vdW-DF2 gives SnS2 (Pnnm, orthorhombic) (remark: without LO-TO splitting) a highest zone-center phonon of 408 cm⁻¹. As measured, SnS2 (P-3m1) has a highest zone-centre phonon of 339 cm⁻¹ (single crystal, room-temperature far-infrared reflectivity).